Q: What does an estimate of Ce³⁺'s light (r²SCAN+U ΔSCF and a learned potential's force constants, scaled to measurement) give for monoclinic CaLi$_2$N$_4$NaPSr in P2$_1$?
A: The estimated energy of Ce³⁺'s 5d-4f emission is 1.58 eV.

Q: What does r²SCAN give for orthorhombic CoH$_2$Hf in Cmcm?
A: The theoretical band gap is 0.0 eV.

Q: What does HSE06 without dispersion (on r²SCAN+rVV10's structures) give for tetragonal BiCaClO$_2$ in I4mm (scheme: MBD-FI, parts: layers)?
A: The exfoliation energy in HSE06 without a dispersion term is 28.8 meV/Å².

Task: estimate the r²SCAN+U result for monoclinic Ce$_8$HfO$_{20}$Pt$_2$ in C2.
Answer: theoretical least direct gap 1.17 eV

Task: estimate the r²SCAN+rVV10 result for hexagonal Al$_2$HgSe$_2$ in P$\bar{6}$m2.
Answer: density 5.14 g/cm³, energy above competing phases 54 meV/atom and cohesive energy 3.34 eV/atom

Q: What does r²SCAN give for Cr2Zr2TiO12 in Pbcn?
A: The volume is 17 Å³/atom.

Q: What does HSE06 give for BaCa(CO3)2 in P21/m?
A: The theoretical band gap is 6.7 eV.

Task: estimate the r²SCAN+rVV10 result for orthorhombic AgCrCs$_2$Te$_4$ in Fddd.
Answer: bulk modulus 16 GPa